DFT results

1. Ga₅AlN₆ [Cm, No. 8], biaxial ε∥ = +1.6%, (010) plane: GGA-PBEsol conduction-band effective mass 0.17 m₀
2. ordered In₀.₅Ga₀.₅Bi [P4/mmm, No. 123]: SevenNet-0 (machine-learned potential) C11 38.82 GPa, C12 38.82 GPa, C13 38.56 GPa, C33 45.89 GPa, C44 -7.47 GPa
3. perovskite LuCrO₃: PBE+U net magnetic moment μ 0.00 μB per atom
4. MgTiO3 [Pm-3m]: GGA-PBE Poisson's ratio from the Hill-averaged bulk and shear moduli 0.294, longitudinal sound velocity vl (polycrystalline) 9.137 km/s, transverse sound velocity vt of the polycrystalline aggregate 4.933 km/s, θD from elastic constants 730.8 K [experiment: MgTiO3 (R-3): Debye temperature 687 K (from elastic constants, from the density and sound velocities measured by Liebermann); MgTiO3 (ilmenite structure, R-3): longitudinal speed of sound 8.38 km/s (polycrystal), transverse speed of sound 4.49 km/s (polycrystal)]